Calculated properties

| Compound | Symmetry | System | Theory | Remark | Result | experiment |
|---|---|---|---|---|---|---|
| tetragonal Sb1 Zr3 | I-4, no. 82 | - | DFT-r2SCAN | - | mean E$_{vac}$ for a set of vacancies 2.13 eV | - |
| orthorhombic Si1 V2 | Pnma, no. 62 | - | DFT-r2SCAN | - | mean E$_{vac}$ for a set of vacancies 2.24 eV | - |
| monoclinic Mg3 Rh2 Y4 | P2/m, no. 10 | - | DFT-r2SCAN | - | calculated band gap 0.00 eV | - |
| PdF2-type MgF$_{2}$ | - | - | r2SCAN+rVV10 | - | heat of formation -3.82 eV atom⁻¹ | MgF2 (P42/mnm): formation enthalpy -1124.2 kJ/mol (298 K) |
| orthorhombic Ga9 Ho3 Pt2 | Immm, no. 71 | - | DFT-r2SCAN | +1.45 eV on another face | r2SCAN-calculated ΔΔE_ads(H − S) 2.14 eV | - |
| tetragonal Al4 Ni1 Zn1 | I4$_{1}$/amd, no. 141 | wavelength: 633, thickness: 10 | DFT-r2SCAN | - | lowest plasma energy ħω_p over all polarisations 6.91 eV; ratio of the second-largest to the largest principal plasma energy 0.95; optical reflectance for 633 nm light 29 %; localised surface plasmon Q factor (−ε$_{1}$/ε$_{2}$) for 633 nm light 0.00; CIE 1976 lightness (L*) 70; a* (redness/greenness) -3 | - |
| monoclinic Mg2 Na2 O3 | P2$_{1}$/c, no. 14 | - | DFT-r2SCAN | - | magnetic moment 0.00 μ_B/atom | - |
| orthorhombic Cu2 Ge1 S2 Se1 | Imm2, no. 44 | - | DFT-r2SCAN | - | average volume per atom 19.4 Å^3/atom | - |
| orthorhombic MgSiN$_{2}$ | - | - | DFT-HSE06 | - | calculated band gap 5.57 eV | band gap 5.6 eV (X-ray emission and absorption) |
| tetragonal Ge1 V1 Zr1 | I4/mmm, no. 139 | - | DFT-PBEsol | - | D$_{calc}$ 7.23 g/cm^3; E$_{compound}$ − E$_{competing}$ phases 11 meV per atom; DOS at the Fermi level 0.53 per eV per atom | - |
| tetragonal Ge2 Mg1 P4 Zn1 (103) | I-4, no. 82 | - | DFT-r2SCAN | may be polar | surface energy σ 0.90 J/m² | - |
| tetragonal Ag1 Al1 Te2 | I-42d, no. 122 | - | DFT-HSE06 | - | calculated direct gap E$_{g}$^dir 2.12 eV; bandgap calculated with spin–orbit coupling (SOC) 1.92 eV | band gap 2.35 eV, band gap 2.27 eV (chalcopyrite, direct) |
| hexagonal Au2 Bi1 Cd1 | P-6m2, no. 187 | - | DFT-r2SCAN | - | heat of formation -0.11 eV atom⁻¹ | - |
| Ti4ZnN2 | Cmcm | - | DFT-r2SCAN | - | elongation ratio of the Wulff shape 1.08; flatness of the equilibrium crystal habit 1.067; percentage area of the main crystallographic form in the equilibrium habit 48 %; area-averaged γ of the equilibrium crystal shape (ECS) 2.12 J/m²; energy of formation of a 5 nm nanocrystal -1.068 eV atom⁻¹; sphericity (Wulff construction) 0.91 | - |
| rhombohedral Ba2 Cl1 Cu1 O2 | R-3m, no. 166 | - | the study of doping limits (r2SCAN, against HSE06's band edges) | - | VBM-referenced Fermi energy at the hole-doping limit -0.03 eV | - |
| tetragonal Gd1 Pb1 | P4/mmm, no. 123 | - | DFT-r2SCAN | - | magnetic moment 0.00 μ_B/atom | - |
| orthorhombic Nd1 P1 S1 (101) | Pnma, no. 62 | - | r2SCAN+rVV10 | - | surface energy σ 0.83 J/m² | - |
| triclinic Ba1 Cd8 Mg15 Se16 Te8 (11-1) | P1, no. 1 | - | DFT-r2SCAN | - | surface energy σ 0.35 J/m² | - |
| monoclinic Ge3 Hf3 Ni1 | C2/m, no. 12 | - | DFT-r2SCAN | - | D$_{calc}$ 11.43 g/cm^3; E$_{compound}$ − E$_{competing}$ phases 17 meV per atom; atomisation energy per atom 5.78 eV atom⁻¹; DOS at the Fermi level 0.42 per eV per atom | - |
| hexagonal Gd1 Ge1 Zn1 (10-14) | P6$_{3}$/mmc, no. 194 | - | DFT-r2SCAN | - | surface energy σ 1.17 J/m² | - |
| monoclinic Bi1 O2 Rb1 (010) | C2/c, no. 15 | - | r2SCAN+rVV10 | - | IP 3.88 eV | - |
| orthorhombic Ba2 Cd1 Se3 | Pnma, no. 62 | - | DFT-r2SCAN | - | magnetic moment 0.00 μ_B/atom | - |
| monoclinic In1 O9 V3 | P2$_{1}$/m, no. 11 | - | a search for surface states (r2SCAN) | the crystal distorts in a learned potential | calculated in-gap extent of unoccupied surface states below the bulk CBM 0.00 eV; calculated extension of filled surface states into the gap from the valence band edge 0.06 eV; calculated combined extension of occupied and unoccupied surface states into the gap 0.06 eV | - |
| monoclinic Ag3 Ca2 Ga1 | Cm, no. 8 | - | DFT-r2SCAN | - | average volume per atom 22.5 Å^3/atom | - |